Calculated properties

[PBE0] orthorhombic As1 S4 Tl3 (space group No. 62), on the r2SCAN+rVV10 structure: computed least direct gap = 2.88 eV [measured: band gap 1.8 eV]
[rVV10] BeI2 (space group I41/acd): computed least direct gap = 3.77 eV
[mBJ] monoclinic H3 Na1 O6 Se2 (space group No. 14), on the r2SCAN structure: computed least direct gap = 5.85 eV [measured: optical gap 4.95 eV (α, single crystal, 293 K, optical absorption edge)]
[r2SCAN, corrected for spin-orbit coupling] orthorhombic Ba3 Se7 Th1 (space group No. 44): computed least direct gap = 1.23 eV
[r2SCAN0] zinc-blende BeS (space group F-43m), on the r2SCAN structure: computed least direct gap = 7.90 eV
[DFT-HSE06] orthorhombic Ca1 N1 O2 Ta1 (space group No. 26), on the r2SCAN structure: computed least direct gap = 2.74 eV [measured: Ca1 N1 O2 Ta1 (perovskite, Pnma): optical gap 2.4 eV (powder, from absorption onset wavelength, diffuse reflectance)]
[B3LYP] RbCuZrS3 (space group Cmcm), on the r2SCAN structure: computed least direct gap = 1.89 eV [measured: band gap 1.44 eV (diffuse reflectance)]
[PBE+D3] tetragonal Hg1 In2 Se4 (space group No. 82): computed least direct gap = 0.57 eV [measured: band gap 1.58 eV (experimental column of Table 2)]
[r2SCAN0] orthorhombic Cu3 K3 S7 Th2 (space group No. 63), on the r2SCAN structure: computed least direct gap = 3.22 eV [measured: optical gap 2.49 eV (at an unstated temperature, by optical spectroscopy)]
[B3LYP] tetragonal Ge2 Mn1 Na2 Se6 (space group No. 140), on the r2SCAN+rVV10 structure: computed least direct gap = 2.66 eV
[an optimally tuned hybrid with spin-orbit coupling] orthorhombic Rh2 S3 (space group No. 60), on the r2SCAN structure: computed least direct gap = 0.75 eV [measured: band gap 0.8 eV (orthorhombic, thermal gap)]
[B3LYP] trigonal Br2 Co1 (space group No. 164) (remark: it relaxed far from the starting structure): computed least direct gap = 3.99 eV [measured: Br2 Co1 (P-3m1): band gap 3.0 eV (film, 1 layer, scanning tunnelling spectroscopy)]
[HSE06+D3] antifluorite Li₂Te (space group No. 225): computed least direct gap = 4.44 eV
[HSE06 with spin-orbit coupling] CsSnI3 (space group Pnma), on the r2SCAN+rVV10 structure (remark: it relaxed far from the starting structure): computed least direct gap = 0.72 eV
[DFT-HSE06] monoclinic B11 Li6 O22 Rb5 (space group No. 5), on the r2SCAN structure: computed least direct gap = 6.25 eV
[r2SCAN+rVV10] ZnAl₂O₄ spinel: computed least direct gap = 4.77 eV